DFT results

| crystal | space group | system | method | result | expt. |
|---|---|---|---|---|---|
| CaMg5Se6 | C2/m | +1% biaxial strain in the (100) plane | r²SCAN | a-axis length 6.776 Å; lattice parameter b 11.91 Å; unit cell dimension c 6.868 Å; ρ_calc 4.045 g/cm^3; mean nearest-neighbour distance 2.723 Å; minimum first-shell distance around Ca 2.885 Å | - |
| Rb2Au2SeS | Amm2, #38 | - | HSE06 | a-axis length 7.049 Å; lattice parameter b 6.816 Å; unit cell dimension c 8.277 Å; ρ_calc 5.645 g/cm^3; mean nearest-neighbour distance 2.713 Å; mean bond length at the S site for 2-fold coordination 2.315 Å | - |
| PtAu2 | C2/m, #12 | under uniaxial strain of +1.2% in the [100] direction | r²SCAN | a-axis length 9.182 Å; lattice parameter b 3.997 Å; unit cell dimension c 5.794 Å; ρ_calc 19.50 g/cm^3; mean nearest-neighbour distance 2.836 Å; minimum first-shell distance around Au 2.842 Å | - |
| Pb5SeTe4 | R-3m, #166 | - | r²SCAN | a-axis length 4.570 Å; unit cell dimension c 55.93 Å; ρ_calc 8.002 g/cm^3; mean nearest-neighbour distance 3.217 Å | - |
| C38-type manganese aluminum germanide | - | (110) biaxial strain, ε = -1% | r²SCAN | a-axis length 3.848 Å; unit cell dimension c 5.918 Å; ρ_calc 5.859 g/cm^3; mean nearest-neighbour distance 2.501 Å; minimum first-shell distance around Al 2.479 Å; distance from Al to its farthest first-shell neighbor 2.742 Å | unstrained MnAlGe (Cu2Sb type, P4/nmm): a = 3.914, c = 5.933 Å; unstrained MnAlGe (tetragonal, P4/nmm): density = 5.65 g/cm³ |
| Cu2InGaO4 | Pmma | - | r²SCAN | a-axis length 11.48 Å; lattice parameter b 3.129 Å; unit cell dimension c 5.465 Å; ρ_calc 6.352 g/cm^3; mean nearest-neighbour distance 1.896 Å | - |
| molybdenum diarsenide | C2/m, #12 | (001) biaxial strain, ε = +0.8% | r²SCAN | a-axis length 9.142 Å; lattice parameter b 3.353 Å; unit cell dimension c 7.719 Å; ρ_calc 7.936 g/cm^3; mean nearest-neighbour distance 2.558 Å; minimum first-shell distance around As 2.459 Å | MoAs2 (C2/m): a = 9.07, b = 3.3, c = 7.73 Å (powder, X-ray diffraction, on the paper's own axes) |
| C40 vanadium disilicide | - | - | r²SCAN | a-axis length 4.532 Å; unit cell dimension c 6.321 Å; ρ_calc 4.746 g/cm^3; mean nearest-neighbour distance 2.472 Å; minimum first-shell distance around V 2.489 Å; distance from V to its farthest first-shell neighbor 2.649 Å | a = 4.572 Å (hexagonal), density = 4.66 g/cm³ (X-ray) |
| Hf4TiS6Se4 | P3m1, #156 | under uniaxial strain of -1% in the [1-100] direction | r2SCAN+D3(BJ) | a-axis length 3.616 Å; unit cell dimension c 29.92 Å; ρ_calc 6.189 g/cm^3; mean nearest-neighbour distance 2.541 Å; minimum first-shell distance around Se 2.567 Å; distance from Se to its farthest first-shell neighbor 2.657 Å | - |
| LaTaO4 | Cmc21 | +3% biaxial strain in the (100) plane | HSE06 | a-axis length 3.887 Å; lattice parameter b 15.24 Å; unit cell dimension c 5.805 Å; ρ_calc 7.412 g/cm^3; mean nearest-neighbour distance 2.031 Å; minimum first-shell distance around La 2.400 Å | LaTaO4 (Cmc21): a = 3.948, b = 14.688, c = 5.679 Å (diffraction, on the paper's own axes) |
| MoSiC2 | P3m1, #156 | - | r²SCAN | a-axis length 3.107 Å; unit cell dimension c 10.99 Å; ρ_calc 5.354 g/cm^3; mean nearest-neighbour distance 1.918 Å | - |
| KAgSe | P4/nmm, #129 | - | HSE06 | a-axis length 4.542 Å; unit cell dimension c 7.698 Å; ρ_calc 4.724 g/cm^3; mean nearest-neighbour distance 2.989 Å; mean bond length at the K site for 9-fold coordination 3.407 Å | a = 4.52, c = 7.59 Å, density = 4.84 g/cm³ (PbFCl type, X-ray density, X-ray diffraction) |
| GaAl2P3 | Imm2, #44 | under uniaxial strain of -2% in the [100] direction | r²SCAN | a-axis length 3.789 Å; lattice parameter b 11.60 Å; unit cell dimension c 5.512 Å; ρ_calc 2.969 g/cm^3; mean nearest-neighbour distance 2.352 Å; minimum first-shell distance around Al 2.352 Å | - |
| MgZnO2 | Cmmm, #65 | (001) biaxial strain, ε = +1% | r²SCAN | a-axis length 7.844 Å; lattice parameter b 7.858 Å; unit cell dimension c 3.237 Å; ρ_calc 4.050 g/cm^3; mean nearest-neighbour distance 1.950 Å; minimum first-shell distance around O 1.940 Å | - |
| HfTaNbC2 | Imm2, #44 | (001) biaxial strain, ε = -2% | r²SCAN | a-axis length 3.153 Å; lattice parameter b 4.266 Å; unit cell dimension c 9.975 Å; ρ_calc 11.79 g/cm^3; mean nearest-neighbour distance 2.168 Å; minimum first-shell distance around Ta 2.141 Å | - |
| CsRbLa2O4 | P-6m2, #187 | - | r²SCAN | a-axis length 3.751 Å; unit cell dimension c 13.43 Å; ρ_calc 5.685 g/cm^3; mean nearest-neighbour distance 2.619 Å | - |
| CsRbSn2O3 | R-3m | at 1.5 GPa | r²SCAN | a-axis length 6.073 Å; unit cell dimension c 15.58 Å; ρ_calc 5.043 g/cm^3; mean nearest-neighbour distance 2.341 Å; minimum first-shell distance around Cs 3.134 Å; distance from Cs to its farthest first-shell neighbor 3.134 Å | - |
| NbOBr2 | C2 | - | r2SCAN+D3(BJ) | a-axis length 14.00 Å; lattice parameter b 3.879 Å; unit cell dimension c 7.016 Å; ρ_calc 4.859 g/cm^3; mean nearest-neighbour distance 2.222 Å; conventional-cell β 105.4 degrees | - |
| Ga2Al2As3Sb | C2 | -2% biaxial strain in the (001) plane | HSE06 | a-axis length 12.70 Å; lattice parameter b 5.686 Å; unit cell dimension c 5.870 Å; ρ_calc 4.715 g/cm^3; mean nearest-neighbour distance 2.461 Å; minimum first-shell distance around Sb 2.588 Å | - |
| Cs4Sn3PbSb4 | P3m1 | - | HSE06 | a-axis length 9.079 Å; unit cell dimension c 7.064 Å; ρ_calc 5.210 g/cm^3; mean nearest-neighbour distance 3.224 Å; minimum first-shell distance around Pb 3.008 Å; distance from Pb to its farthest first-shell neighbor 3.008 Å | - |
| HfSH2 | R3m, #160 | - | PBEsol | a-axis length 3.399 Å; unit cell dimension c 12.87 Å; ρ_calc 8.225 g/cm^3; mean nearest-neighbour distance 2.117 Å | - |
| L12 PtNi3 | Pm-3m, #221 | - | r²SCAN | a-axis length 3.623 Å; ρ_calc 12.96 g/cm^3; mean nearest-neighbour distance 2.562 Å; minimum first-shell distance around Pt 2.562 Å; distance from Pt to its farthest first-shell neighbor 2.562 Å | a = 3.646 Å (295 K) |
| LaPdGe2Si | I4mm | - | r²SCAN | a-axis length 4.480 Å; unit cell dimension c 9.752 Å; ρ_calc 7.105 g/cm^3; mean nearest-neighbour distance 2.609 Å; minimum first-shell distance around Ge 2.517 Å; distance from Ge to its farthest first-shell neighbor 2.613 Å | - |
| YAsTe | P4/nmm, #129 | at p = 1.5 GPa | PBEsol | a-axis length 3.997 Å; unit cell dimension c 8.868 Å; ρ_calc 6.831 g/cm^3; mean nearest-neighbour distance 2.954 Å; minimum first-shell distance around As 2.826 Å; distance from As to its farthest first-shell neighbor 3.006 Å | - |
| zinc telluride | - | under uniaxial strain of +0.8% in the [111] direction | r²SCAN | a-axis length 6.123 Å; ρ_calc 5.584 g/cm^3; mean nearest-neighbour distance 2.649 Å; minimum first-shell distance around Te 2.649 Å; distance from Te to its farthest first-shell neighbor 2.658 Å; average transverse strain -0.175 % | unstrained ZnTe (zincblende, F-43m): a = 6.09 Å (300 K), density = 5.72 g/cm³ (300 K) |
| Mg2Cd3SSe4 | R3m, #160 | (0001) biaxial strain, ε = -0.75% | r²SCAN | a-axis length 4.212 Å; unit cell dimension c 52.39 Å; ρ_calc 4.540 g/cm^3; mean nearest-neighbour distance 2.575 Å; minimum first-shell distance around Mg 2.523 Å; distance from Mg to its farthest first-shell neighbor 2.573 Å | - |
| GeSi5N8 | F-43m, #216 | at p = 2 GPa | r²SCAN | a-axis length 7.793 Å; ρ_calc 4.563 g/cm^3; mean nearest-neighbour distance 1.828 Å; minimum first-shell distance around Ge 1.841 Å; distance from Ge to its farthest first-shell neighbor 1.841 Å; relative volume change -0.641 % | - |
| GeSi5C5Sn | P3m1, #156 | (0001) biaxial strain, ε = -0.8% | r²SCAN | a-axis length 3.217 Å; unit cell dimension c 16.65 Å; ρ_calc 4.359 g/cm^3; mean nearest-neighbour distance 1.938 Å; minimum first-shell distance around C 1.832 Å; distance from C to its farthest first-shell neighbor 2.199 Å | - |
| Mo2Ru2CN | Pm, #6 | - | r²SCAN | a-axis length 4.919 Å; lattice parameter b 2.905 Å; unit cell dimension c 5.120 Å; ρ_calc 10.11 g/cm^3; mean nearest-neighbour distance 2.092 Å; conventional-cell β 109.4 degrees | - |
| InGaS2 | P2_1/m, #11 | - | r²SCAN | a-axis length 6.810 Å; lattice parameter b 3.703 Å; unit cell dimension c 9.554 Å; ρ_calc 3.653 g/cm^3; mean nearest-neighbour distance 2.369 Å; conventional-cell β 110.2 degrees | - |
| Mn3PtAs | P-4m2, #115 | - | PBEsol | a-axis length 3.925 Å; unit cell dimension c 5.706 Å; ρ_calc 8.214 g/cm^3; mean nearest-neighbour distance 2.413 Å | - |
| Ti2ZrVGe2 | P-4m2, #115 | (001) biaxial strain, ε = -1% | r²SCAN | a-axis length 3.685 Å; unit cell dimension c 7.308 Å; ρ_calc 6.410 g/cm^3; mean nearest-neighbour distance 2.614 Å; minimum first-shell distance around Ge 2.618 Å; distance from Ge to its farthest first-shell neighbor 2.746 Å | - |